Calculated properties

As measured, LiAlO2 (P41212) has a volume of 10.43 Å³/atom (345 K, diffraction). With optB88-vdW, we obtain for γ-LiAlO<sub>2</sub> a volume per atom of 10.6 A^3/atom.
With PBE0, we obtain for EuZnGeS4 [Fddd] a ΔH<sub>f</sub> of -1.09 eV per atom.
Calculations on tetragonal spinel LiZnNbO<sub>4</sub> with DFT (LDA) yield a high-frequency dielectric constant ε<sub>∞</sub> of 4.64.
Experimentally, Ba(IO3)2·H2O (C2/c) has a formation enthalpy of -1.142 eV/atom (298 K). Calculations on Ba(IO<sub>3</sub>)<sub>2</sub>·H<sub>2</sub>O [No. 15] with r2SCAN+D3 yield a ΔH<sub>f</sub> of -1.15 eV per atom.
With DFT (LDA), we obtain for Fe2BP3O12 [P63/m] a ΔH<sub>f</sub> of -2.22 eV per atom.
Measurements on K3NaSn3Se8 (tetragonal) find a band gap of 2.2 eV. With DFT-HSE06, we obtain for K<sub>3</sub>NaSn<sub>3</sub>Se<sub>8</sub> [No. 125] a calculated band gap of 2.46 eV.
In the lab, BaMnO3 (P63/mmc) shows a volume of 13.54 Å³/atom (diffraction). With r2SCAN+U, we obtain for BaMnO<sub>3</sub> [No. 186] a volume per atom of 13.7 A^3/atom.
With r2SCANh, we obtain for Cd<sub>12</sub>Ge<sub>17</sub>B<sub>8</sub>O<sub>58</sub> [No. 81] a calculated smallest direct gap of 3.85 eV.